InNbBr5 (space group Imma) by SCAN+rVV10 (remark: doubtful: it includes the strain energy of another functional's geometry) → E_form -0.99 eV atom⁻¹
Ti6GeSb (space group Pm-3) by r²SCAN → crystal density 5.964 g/cc, average nearest-neighbour interatomic distance 2.594 Å, cell length a 5.118 Å, Ti-site bond length averaged over the 14 nearest neighbours 2.974 Å
Zr5Ge3 (space group No. 193), pressure: 3 GPa by GGA-PBEsol → calculated energy band gap 0.00 eV; vs lab value: Zr5Ge3 (P63/mcm) at ambient pressure: band gap 0 eV (metallic, no gap)
TiAl8 (space group No. 139) by GGA-PBEsol → average volume per atom 16.1 Å³ per atom
Cu2ZnSnS4 (CZTS) (space group No. 40) by LDA → DOS near EF (about ±0.4 eV) 0.295 states/eV per atom, energy relative to the ordered I-42m structure 81.70 meV atom⁻¹
1T-titanium ditelluride (space group No. 164), -3% biaxial strain in (11-20), no Poisson relaxation by LDA → calculated energy band gap 0.00 eV; vs lab value: unstrained TiTe2 (P-3m1): band gap 0 eV (metallic, no gap)
NaLiBa2Nb4O12 (space group I4/mmm), at 9 GPa by r²SCAN (remark: doubtful: two programs disagree under PBEsol) → shortest Li–X distance (X in the first shell) 2.431 Å, distance from lithium to the furthest atom in its first coordination sphere 2.946 Å
Ca2NiN2 (space group C2/m), +1% uniaxial strain along [010] by PBEsol+DMFT → largest long-lived d-shell local moment in the paramagnetic state 0.047 μB, largest instantaneous d-shell moment m_inst 1.044 μB
AgCu3 (space group No. 59) by PET-OMAD-S (machine-learned potential) → Voigt–Reuss–Hill shear modulus 32.13 GPa, Young's modulus (Voigt–Reuss–Hill average) 89.56 GPa, ν_VRH 0.394, polycrystalline longitudinal sound velocity 4.333 km s⁻¹, transverse acoustic velocity vT in polycrystalline form 1.814 km s⁻¹, Debye temperature from elastic constants 261.9 K
Pb5Mg2Se2Te5 (space group No. 160), under biaxial strain of +0.5% in the (0001) plane by r²SCAN → strain energy per atom 0.332 meV atom⁻¹, ⟨σ∥⟩ (tension positive) 0.355 GPa
SnPd2SeS2 (space group No. 12) by optB88-vdW → DOS near EF (about ±0.4 eV) 0.453 states/eV per atom
YNiGe (space group P63/mmc), on the lattice of LaNiGe by r²SCAN → calculated energy band gap 0.00 eV
MoFe8 (space group No. 139) by GGA-PBEsol → average volume per atom 10.7 Å³ per atom
TaMn2In (space group No. 123), ↑↓↑↓ spin stacking of (001) planes by GGA-PBEsol → average volume per atom 14.5 Å³ per atom
zeta-MnZn13 by PBEsol+SOC → DOS near EF (about ±0.4 eV) 0.291 states/eV per atom, largest single-site spin moment (m_max) 1.444 μB, magnitude of the largest atomic orbital magnetic moment 0.006 μB
S (sulfur) (space group No. 12) by Hartree-Fock (remark: doubtful) → calculated smallest direct gap 7.150 eV
NbOBr3 (space group Aem2) by r2SCAN+D3(BJ) (remark: doubtful) → me* 2.63 m_0
Ge3Sn8C (space group No. 156), under biaxial strain of -1.5% in the (0001) plane by PET-OMat-S (machine-learned potential) → strain energy per atom 3.675 meV atom⁻¹, ⟨σ∥⟩ (tension positive) -1.324 GPa
NbCl5 (niobium pentachloride) (space group No. 194) by HSE06+D3 → calculated smallest direct gap 3.971 eV; vs lab value: NbCl5 (C2/m): band gap 2.7 eV
Pd2NiSb4 (space group No. 166) by GGA-PBEsol → E_form -0.27 eV atom⁻¹
ordered In0.25Al0.75As0.75P0.25 (space group No. 38), +4.5% [100]/[001] shear strain by LDA → calculated energy band gap 0.92 eV
MnPdSeS3 (space group Cm), -0.8% uniaxial strain along [010] by r2SCAN+rVV10 → calculated energy band gap 0.00 eV
Rh2Cu2Zn (space group No. 166) by GGA-PBEsol → average volume per atom 12.7 Å³ per atom
Be8CoIrAl2 (space group No. 115), uniaxial strain ε = -1% along [100] by HSE (remark: doubtful: the k-points may have missed a band edge, or a crossing of bands) → calculated smallest direct gap 0.964 eV